Calculated properties

Formula; Symmetry; System; Theory; Remark; Result; experimental value
Cu2O; Pn-3m; +4.5% biaxial strain in the (001) plane; PBE+D3; without LO-TO splitting; ω_max(Γ) 627 cm⁻¹; unstrained Cu2O (Pn-3m): highest zone-centre phonon 79 meV (Γ4- (Γ15-) mode)
monoclinic GaAlO3; C2/m; -3% biaxial strain in the (001) plane; HSE06@PBE; -; theoretical bandgap energy 5.4 eV; GaAlO3 (alloy, R-3c): band gap 6.45 eV (film, XPS energy-loss onset)